| Compound | Space group | experiment | Theory | Remark | Formation enthalpy [eV atom⁻¹] |
|---|---|---|---|---|---|
| Rb2TiCl4Br2 | Imm2 | - | DFT (r2SCAN) | doubtful: it includes the strain energy of another functional's geometry | -2.01 |
| LuYCo4 intermetallic | F-43m | - | DFT-PBE | - | -0.24 |
| magnesium zinc oxide (MgZn3O4) | R3m | - | DFT (LDA) | - | -1.91 |
| Ni6GeSi2 | P-62m | - | DFT-PBEsol | - | -0.52 |
| Cd2AsI | R3m | - | DFT (LDA) | doubtful: it includes the strain energy of another functional's geometry | -0.28 |
| GaBN2 | P-4m2 | - | AM05 | - | -0.78 |
| Co3Au3Sn2 | R3m | - | RPBE | doubtful: it includes the strain energy of another functional's geometry | 0.32 |
| AgSrAsS3 | Cc | - | DFT-PBE | - | -0.77 |
| Si2CGe | P-4m2 | - | LAK | doubtful: it includes the strain energy of another functional's geometry | 0.38 |
| yttrium nickel carbide (YNiC2) | Amm2 | - | PET-OMat-S (machine-learned potential) | - | -0.39 |
| tantalum cobalt antimonide (Ta2Co3Sb4) | P63/mmc | - | DFT-PBE | - | 0.17 |
| CrB-type calcium monosilicide | - | formation enthalpy = -0.514 eV per atom (give or take 0.023, at 298 K, from vapour pressures by Knudsen effusion) | DFT-PBE | - | -0.54 |